Simulation summary

We ran GGA-PBEsol on SrSn4 (space group I4/mmm) (remark: without LO-TO splitting) and found that its ω_max(Γ) is 163 cm-1.
When RhPt₅ (space group #65) (-1.5% (010) biaxial strain) is calculated with r²SCAN, the density of states N(E) averaged over approximately EF ± 0.2 eV is 1.754 states/eV per atom, the strain energy is 6.390 meV/atom and the average in-plane stress (σxx + σyy)/2 (tensile > 0) is -4.874 GPa.
When WCo₂Cu (space group #139) (in the WRh₂Cu lattice) is calculated with HISS, the total magnetic moment per atom is 0.85 μ_B/atom.
When ordered Mg₀.₂₅Cd₀.₇₅Se₀.₂₅Te₀.₇₅ (space group #160) is calculated with CAM-B3LYP, the calculated band-gap energy is 4.02 eV.
When MoPtAl₂ (space group #123) is calculated with r²SCAN, the V/N is 14.6 Å³/atom.
When InO (indium(II) oxide) (space group #139) is calculated with GGA-PBEsol, the calculated band-gap energy is 0.54 eV.
When Na₂SrSiO₄ (space group #121) is calculated with MGGAC, the hole eff. mass (directional harmonic avg.) is 4.023 mₑ.
When CaMg₅P₄ (space group #164) is calculated with GGA-PBEsol (remark: without LO-TO splitting), the ω_max(Γ) is 344 cm-1.
When V3Mo5 (space group P4/mmm) (at 12 GPa) is calculated with r²SCAN, the softest optical mode frequency at q = 0 (negative if unstable) is 72.75 cm-1.
When ordered Ba₀.₅Sr₀.₅MgSi₀.₂₅Ge₀.₇₅ (space group #107) is calculated with r²SCAN, the V/N is 27.5 Å³/atom.
We ran LAK on CaC2-type strontium acetylide (-3% (001) biaxial strain) and found that its V/N is 18.3 Å³/atom. In the lab, unstrained SrC2 (I4/mmm) shows a volume of 19.09 Å³/atom (diffraction).
We ran r²SCAN on NbZn₂Ag (space group #123) (in the NbAu₂Ag lattice) and found that its density of states N(E) averaged over approximately EF ± 0.2 eV is 0.424 states/eV per atom, its average Fermi velocity is 5.872 10⁵ m/s, its ħω_p (directional average) is 5.227 eV, its ab-plane unscreened plasma frequency is 5.655 eV, its c-axis Drude plasma frequency is 4.241 eV and its product of resistivity and electron mean free path, averaged over directions is 12.87 10⁻¹⁶ Ω m².
We ran r²SCAN on Cd₂Al (space group #65) and found that its density of states N(E) averaged over approximately EF ± 0.2 eV is 0.309 states/eV per atom.
We ran MACE-MPA-0 (machine-learned potential) on LaLuScCu₃ (space group #139) and found that its G_Hill is 33.81 GPa, its Young's modulus E in the Hill approximation is 87.41 GPa, its C11 is 119.3 GPa, its C12 is 35.07 GPa, its C13 is 50.01 GPa and its C33 is 125.2 GPa.
When CoCuCrS4 (space group P222) is calculated with rVV10, the E_f is -0.52 eV atom⁻¹.
When TaPt₃ (space group #221) is calculated with GGA-PBEsol, the V/N is 15.4 Å³/atom. Experimentally, TaPt3 (Pmmn) has a volume of 15.39 Å³/atom (diffraction).
When VAl (space group P21/m) (on the lattice of NbAl) is calculated with LAK, the density of states N(E) averaged over approximately EF ± 0.2 eV is 0.608 states/eV per atom and the average Fermi velocity is 2.949 10⁵ m/s.
We ran WC on CaB₂ZrS₃O₃ (space group #1) and found that its calculated minimum direct energy gap is 2.233 eV.
When RbAgZrF₆ (space group #149) is calculated with PET-MAD-S 1.6 (machine-learned potential), the V/N is 20.2 Å³/atom.
When ordered Sn₀.₄Si₀.₄Ge₀.₂ (space group #160) (uniaxial [0001] strain of -1.6%) is calculated with HSE, the V/N is 26.0 Å³/atom.
When AgAlSnSe₄ (space group #82) is calculated with DSH, the calculated band-gap energy is 2.52 eV. Experiment gives AgAlSnSe4 (tetragonal) a band gap of 1.85 eV.
We ran GGA-PBEsol on Mg₂CoCu₃ (space group #166) and found that its incompressibility is 116 GPa.
We ran PET-OMat-S (machine-learned potential) on In2AsN (space group P4/mmm) (at 6 GPa) and found that its softest optical mode frequency at q = 0 (negative if unstable) is -167.1 cm-1.
We ran GGA-PBEsol on Ba4MgSe5 (space group R-3m) and found that its low-frequency dielectric constant is 16.2.